DFT results

LN (R3m, #160) by mBEEF -> mean atomic volume 12.5 Å3/atom [observed: LiNbO3 (R3c): volume = 10.62 Å³/atom (diffraction)]
bismuth fluoride (P63/mmc, #194), under an applied pressure of 10 GPa by PBEsol+D3(BJ) -> mean atomic volume 11.8 Å3/atom [observed: BiF3 (Fm-3m) at ambient pressure: volume = 12.10 Å³/atom (295 K, diffraction)]
RbVBr3 (P63/mmc), -0.75% uniaxial strain along [1-100] by DFT (PBEsol) -> mean atomic volume 29.3 Å3/atom [observed: unstrained RbVBr3 (P63/mmc): volume = 29.85 Å³/atom (diffraction)]
Pd3 Pt3 Rh2 (C222, #21) by r2SCAN+SOC -> mean atomic volume 14.7 Å3/atom